Simulation summary

Crystal  Symmetry  System  Theory  Remark  Computed band gap [eV]  lab value
Bi2Se2BrCl  Pm  -  HSE06+D3(BJ)  -  1.68  -
ZnV2O6  Amm2  -  HSE06  -  3.29  ZnV2O6 (C2/m): band gap 2.09 eV (powder, diffuse reflectance)
LaYRuPd  F-43m  -  SCAN  -  0.00  -
Rb2NaIrF6  Fm-3m  -  HSE06  -  4.51  -
BaHgSe2  Amm2  +2% uniaxial deformation along [100]  r2SCAN  -  1.43  unstrained BaHgSe2 (Pmc21): band gap 1.56 eV (optical diffuse reflectance spectroscopy)
Li4HF3  Pm-3m  -  HSE06  -  8.62  -
V4GeSn3  P-43m  -  HSE06  not the ground state  0.00  -
MgAg2Al2  C2/m  (001) plane strained biaxially by +3.6%, remaining dimensions unchanged  HSE06  -  0.00  -